Task: estimate the DFT-LDA result for a neutral Ge-on-Cl antisite (site 2 of 2) in Li2PbGeCl6 (R3) (40-atom cell, from the pure elements) (remark: doubtful: it includes the strain energy of another functional's geometry).
Answer: defect formation energy 4.37 eV

Q: What does DFT-LDA give for the ordered PtGe0.5Sn0.5(100) surface (Pmmn) (thickness t = 6.0 Å)?
A: The density of states within about 0.2 eV of the Fermi energy is 0.384 states/eV per atom.

Task: estimate the r²SCAN+D3(BJ)-ATM result for the Sr2Pd(100) surface (I4/mcm) (thickness t = 7.4 Å).
Answer: work function φ 2.51 eV

Task: estimate the r2SCAN meta-GGA result for a neutral In monovacancy (V_{In}) (site 1 of 3) in ordered In0.5Al0.5P0.5Sb0.5 (Pmm2) (supercell of 24 atoms) (remark: doubtful).
Answer: total spin moment per cell 0.111 μB and max. atomic spin moment m_s 0.021 μB

Task: estimate the GGA-PBEsol result for the Cs2CaF4(001) surface (I4/mmm) (thickness t = 14.7 Å).
Answer: calculated minimum direct band gap 5.584 eV

Task: estimate the GGA-PBEsol result for the Ti2PdZn(100) surface (I4/mmm) (thickness t = 3.8 Å).
Answer: work function φ 3.92 eV

Q: What does r2SCAN meta-GGA give for Pt6PdSn (P4/mmm)?
A: The lattice parameter a is 3.995 angstrom and the unit cell dimension c is 7.875 angstrom.

Task: estimate the HISS result for the CoGa2(001) surface (Cmcm) (thickness t = 12.1 Å).
Answer: work function φ 4.13 eV

Task: estimate the HSE06 hybrid DFT result for a neutral H monovacancy (V_{H}) (site 3 of 3) in NaBH3 (P-1) (supercell of 60 atoms).
Answer: calculated width of the largest electronic gap close to E_F 2.469 eV, calculated E_LUMO − E_HOMO 2.469 eV, total spin moment per cell 1 μB and max. atomic spin moment m_s 0.111 μB

Q: What does r2SCAN meta-GGA give for Pb3SnS4 (R-3m)?
A: The calculated width of the largest electronic gap close to E_F is 0.361 eV and the calculated E_LUMO − E_HOMO is 0.361 eV.

Q: What does SevenNet-0 (machine-learned potential) give for TiFeIrIn (F-43m)?
A: The mean atomic volume is 15.3 A^3/atom.

Q: What does GGA-PBEsol give for the Y2RuCo(110) surface (Fm-3m) (thickness t = 11.8 Å)?
A: The net spin moment is 0.13 μ_B/atom.

Task: estimate the vdW-DF result for the (110) surface of NbMnRuIr (F-43m) (4.4 Å film).
Answer: net spin moment 0.94 μ_B/atom

Q: What does HSE06 hybrid DFT give for the GaAl2As2Sb(010) surface (Imm2) (thickness t = 6.2 Å)?
A: The calculated minimum direct band gap is 1.446 eV.

Task: estimate the PET-MAD-S 1.6 (machine-learned potential) result for ordered Al0.25In0.75As (P-43m).
Answer: mean atomic volume 26.9 A^3/atom

Q: What does GGA-PBEsol give for a neutral Ga monovacancy (V_{Ga}) in WMn2Ga (Fm-3m) (32-atom cell, chemical potentials of the pure elements)?
A: The defect formation energy is 3.41 eV.

Q: What does r2SCAN meta-GGA give for the Na4AgCl5(11-20) surface (R-3m) (thickness t = 5.9 Å)?
A: The IP is 5.20 eV.

Experiment gives RbSbS2 (P-1) a = 6.473, b = 6.473 Å (experimental cell quoted from the ICSD, on the paper's own axes).
Q: What does r2SCAN meta-GGA give for RbSbS2 (P-1)?
A: The lattice parameter a is 6.595 angstrom, the b-axis length is 6.609 angstrom and the unit cell dimension c is 12.08 angstrom.

Q: What does DFT-LDA give for Br substituting for As in SC16 GaAs (Pa-3) (1 in 16) (remark: doubtful: it includes the strain energy of another functional's geometry)?
A: The substitution energy is -0.01 eV.

Q: What does HSE06 hybrid DFT give for the (110) surface of Ca5Ag4Zn (P4/mmm) (10.3 Å film) (remark: doubtful: it includes the strain energy of another functional's geometry)?
A: The surface formation energy is 0.61 J/m².

Q: What does optPBE-vdW give for a neutral Nb monovacancy (V_{Nb}) (next to 12 Mn, 3 Nb and 1 Si) in Nb3Mn8Si (P3m1) (supercell of 36 atoms) (remark: doubtful)?
A: The density of states within about 0.4 eV of the Fermi energy is 1.340 states/eV per atom, the degree of spin polarisation around E_F is 6.82 %, the total spin moment per cell is 9.218 μB and the max. atomic spin moment m_s is 1.521 μB.

Task: estimate the MS-PBEl result for Ca4Bi2Sb (I-42d).
Answer: density of states within about 0.4 eV of the Fermi energy 0.582 states/eV per atom

Task: estimate the GGA-PBEsol result for the (010) surface of Cu2SiTe3 (Fdd2) (18.7 Å film).
Answer: average nearest-neighbor distance ⟨d_NN⟩ 2.522 angstrom, film thickness (nucleus to nucleus) 17.08 angstrom and shortest interatomic distance 2.483 angstrom

Q: What does GGA-PBEsol give for the InB3N4(11-20) surface (P3m1) (thickness t = 4.1 Å)?
A: The calculated band-gap energy is 0.35 eV.

Q: What does HSE06 hybrid DFT give for a neutral Al vacancy (next to 4 Sb) in Ga2Al4AsSb5 (C2) (36-atom cell)?
A: The calculated width of the largest electronic gap close to E_F is 0.776 eV and the calculated E_LUMO − E_HOMO is 0.000 eV.

Q: What does HSE06 hybrid DFT give for a neutral Ga vacancy in Hf4ZnGaN2 (P-6m2) (32-atom cell)?
A: The density of states within about 0.4 eV of the Fermi energy is 0.342 states/eV per atom.

Task: estimate the r2SCAN meta-GGA result for Co on the Ru site (Co_{Ru}) (14-fold site) in Ru6GeSi5 (Pmmm) (substitution level 1/12).
Answer: substitution energy 1.19 eV

Task: estimate the GGA-PBEsol result for the PdAgF4(100) surface (C2/m) (thickness t = 14.3 Å).
Answer: work function φ 6.42 eV

Task: estimate the r2SCAN meta-GGA result for the Li5ReN4(010) surface (Pmmn) (thickness t = 10.0 Å).
Answer: electron affinity χ 1.40 eV

Task: estimate the HSEsol result for the (100) surface of TiTa8 (I4/mmm) (14.7 Å film).
Answer: density of states within about 0.2 eV of the Fermi energy 0.914 states/eV per atom

Q: What does r²SCAN+D3(BJ) give for Bi on the Nb site (Bi_{Nb}) (site 1 of 2) in Hf2ZrNb2S10 (P3m1) (substitution level 1/6)?
A: The density of states within about 0.4 eV of the Fermi energy is 0.336 states/eV per atom.

Task: estimate the HSE06 hybrid DFT result for the TiAu2Zn2(110) surface (Cmcm) (thickness t = 8.2 Å) (remark: doubtful: it includes the strain energy of another functional's geometry).
Answer: surface formation energy 1.45 J/m²